Simulation summary

Crystal, Space group, System, Method, Result, experimental value
Lu2Cu9Cr3As7, Pm, -, PBE, lattice parameter a 9.855 Å; b 3.847 Å; c 9.880 Å; lattice parameter β (conventional cell) 119.8 deg, -
epsilon-Hf3N2, -, uniaxial strain ∥ [0001]: -2%, PBE, lattice parameter a 3.235 Å; c 22.87 Å; density 13.54 g/cc; ⟨dNN⟩ 2.265 Å; shortest N–X distance (X in the first shell) 2.257 Å; largest N–ligand distance in the first coordination shell 2.278 Å, "unstrained Hf3N2 (ε, R-3m): a = 3.206, c = 23.26 Å (X-ray powder diffraction)"
SiBr4, P21/c, +1% biaxial strain in the (100) plane, r2SCAN+D3(BJ), lattice parameter a 10.02 Å; b 6.744 Å; c 10.27 Å; density 3.404 g/cc; ⟨dNN⟩ 2.194 Å; shortest Si–X distance (X in the first shell) 2.193 Å, "SiBr4 (P21/c): a = 10.132, b = 6.7, c = 10.239 Å (147 K, synchrotron X-ray powder diffraction, on the paper's own axes); unstrained SiBr4 (cubic, Pa-3): density 3.292 g/cm³ (194 K)"
Ti3Cr2Al2C3, R-3m, -, PBE, lattice parameter a 3.000 Å; c 46.62 Å, -
wurtzite GaSb, -, -, PBEsol, lattice parameter a 4.307 Å; c 7.099 Å; density 5.576 g/cc; ⟨dNN⟩ 2.643 Å; shortest Ga–X distance (X in the first shell) 2.643 Å; largest Ga–ligand distance in the first coordination shell 2.655 Å, "GaSb (F-43m): density 5.6137 g/cm³ (single crystal, 298 K)"
TlSbPF, R3m, -, rev-vdW-DF2, lattice parameter a 3.863 Å; density 6.561 g/cc; ⟨dNN⟩ 2.606 Å; shortest F–X distance (X in the first shell) 2.579 Å; largest F–ligand distance in the first coordination shell 2.579 Å, -
HfNbO4, P-4m2, uniaxial strain ∥ [110]: -3.6%, PBE, lattice parameter a 3.541 Å; c 5.192 Å; density 8.568 g/cc; ⟨dNN⟩ 2.037 Å; shortest Hf–X distance (X in the first shell) 2.046 Å; largest Hf–ligand distance in the first coordination shell 2.046 Å, -
Cu6InBi, Pmm2, +1.5% biaxial strain parallel to (001), PBE, lattice parameter a 4.327 Å; b 5.762 Å; c 5.036 Å; density 9.324 g/cc; ⟨dNN⟩ 2.627 Å; shortest Cu–X distance (X in the first shell) 2.509 Å, -
MgZnHgTe3, Imm2, -, PBEsol, lattice parameter a 4.463 Å; b 4.481 Å; c 19.09 Å; density 5.854 g/cc; ⟨dNN⟩ 2.718 Å, -
L10 IrMn, -, -, PBE, lattice parameter a 2.709 Å; c 3.610 Å; density 15.48 g/cc; ⟨dNN⟩ 2.632 Å; shortest Mn–X distance (X in the first shell) 2.632 Å; largest Mn–ligand distance in the first coordination shell 2.709 Å, "a = 2.726, c = 3.643 Å (diffraction)"
CoAuIn2, Cmmm, +3% biaxial strain parallel to (100), PBE, lattice parameter a 5.427 Å; b 9.906 Å; c 9.554 Å; density 9.418 g/cc; ⟨dNN⟩ 2.751 Å; shortest Au–X distance (X in the first shell) 2.714 Å, -
Cd2AsBr, P3m1, -, PBEsol, lattice parameter a 4.445 Å; c 7.139 Å; density 5.161 g/cc; ⟨dNN⟩ 2.628 Å, -
BiSbSeTe2, Cm, -1% biaxial strain parallel to (001), PBE+D3(BJ), lattice parameter a 19.72 Å; b 4.206 Å; c 7.404 Å; density 7.249 g/cc; ⟨dNN⟩ 2.938 Å; shortest Se–X distance (X in the first shell) 2.814 Å, -
rhombohedral LaCrO3, -, -, PBEsol, lattice parameter a 5.478 Å; c 13.12 Å; density 6.981 g/cc; ⟨dNN⟩ 2.043 Å; shortest La–X distance (X in the first shell) 2.417 Å; largest La–ligand distance in the first coordination shell 2.718 Å, "a = 5.53, c = 13.354 Å (diffraction); LaCrO3 (Pnma): density 6770 kg/m³ (298 K, from lattice constants)"
LaB6, Pm-3m, at 8 GPa, r2SCAN, lattice parameter a 4.096 Å; density 4.925 g/cc; ⟨dNN⟩ 1.830 Å; shortest B–X distance (X in the first shell) 1.633 Å; largest B–ligand distance in the first coordination shell 1.741 Å; volume change -4.042 %, "LaB6 (Pm-3m) at ambient pressure: density 4.73 g/cm³; LaB6 (cubic hexaboride, Pm-3m) at ambient pressure: a = 4.156 Å"
Ti2TaVSi4, Pmmm, uniaxial strain ∥ [100]: -1.2%, PBEsol, lattice parameter a 3.441 Å; b 4.328 Å; c 7.538 Å; density 6.508 g/cc; ⟨dNN⟩ 2.532 Å; shortest Ta–X distance (X in the first shell) 2.610 Å, -
PbHg4S5, Imm2, -2% biaxial strain parallel to (100), PBE, lattice parameter a 4.387 Å; b 21.60 Å; c 5.931 Å; density 6.912 g/cc; ⟨dNN⟩ 2.607 Å; shortest S–X distance (X in the first shell) 2.582 Å, -
BaPbCuO3, Imm2, at 2.5 GPa, PBEsol, lattice parameter a 3.579 Å; b 4.022 Å; c 12.96 Å; density 8.117 g/cc; ⟨dNN⟩ 2.131 Å; average Ba-site bond length (7 nearest neighbors) 2.690 Å, -
SrPSe3, P21/c, +0.75% biaxial strain parallel to (001), PBE, lattice parameter a 7.175 Å; b 7.956 Å; c 11.97 Å; density 4.213 g/cc; ⟨dNN⟩ 2.411 Å; shortest Sr–X distance (X in the first shell) 3.211 Å, "SrPSe3 (P21/c): a = 6.963 Å (single crystal, single-crystal X-ray diffraction, on the paper's own axes)"
MgZn2O3, Imm2, uniaxial strain ∥ [010]: -1%, PBE, lattice parameter a 3.273 Å; b 9.701 Å; c 4.637 Å; density 4.581 g/cc; ⟨dNN⟩ 1.988 Å; shortest Mg–X distance (X in the first shell) 1.979 Å, -
HgZnS2, P3m1, uniaxial strain ∥ [11-20]: +1.5%, PBEsol, lattice parameter a 3.942 Å; c 6.559 Å; density 6.143 g/cc; ⟨dNN⟩ 2.379 Å; shortest Zn–X distance (X in the first shell) 2.313 Å; largest Zn–ligand distance in the first coordination shell 2.393 Å, -
GaAl2P3, C222, -, PBEsol, lattice parameter a 5.461 Å; b 16.38 Å; c 5.460 Å; density 2.946 g/cc; ⟨dNN⟩ 2.363 Å; shortest Al–X distance (X in the first shell) 2.365 Å, -
MgNb2O6, P42/mnm, -1.5% biaxial strain parallel to (001), PBEsol, lattice parameter a 4.652 Å; c 9.245 Å; density 5.081 g/cc; ⟨dNN⟩ 1.978 Å; shortest Nb–X distance (X in the first shell) 1.966 Å; largest Nb–ligand distance in the first coordination shell 1.987 Å, "unstrained MgNb2O6 (columbite, Pbcn): density 5.04 g/cm³"
TiO2-II, -, +3% biaxial strain parallel to (010), PBE, lattice parameter a 4.720 Å; b 5.418 Å; c 5.079 Å; density 4.084 g/cc; ⟨dNN⟩ 1.909 Å; shortest O–X distance (X in the first shell) 1.909 Å, "TiO2 (Pbcn): a = 4.531, b = 5.501, c = 4.906 Å (powder, on the paper's own axes); unstrained TiO2 (TiO2 II (α-PbO2 type), Pbcn): density 4.329 g/cm³"